Simulation summary

DFT-HSE06 gives CrBe8Ge3Si4P16 in I-4 a theoretical band-gap energy of 1.0 eV. r2SCAN+rVV10 gives Ta2Be in I4/mcm a theoretical band-gap energy of 0.0 eV. r2SCANh predicts that In5SnSb3Te in P1 has a theoretical band-gap energy of 0.4 eV. DD-r2SCANH with spin-orbit coupling gives Ca2Sn3O8 in C2/m a theoretical band-gap energy of 5.8 eV. DFT-r2SCAN predicts that HfZr2Mn8Al in P3m1 has a theoretical band-gap energy of 0.0 eV. DFT-HSE06 predicts that hexagonal Pr2O3 (remark: 4f levels left out) has a theoretical band-gap energy of 5.2 eV. In the lab, it shows an optical gap of 3.9 eV (at an unstated temperature, on a single crystal). evGW0 gives Bi3InO6 in R-3 a theoretical band-gap energy of 3.8 eV. DFT-HSE06 predicts that Tl2Mg3Cl8 in R-3m has a theoretical band-gap energy of 4.9 eV.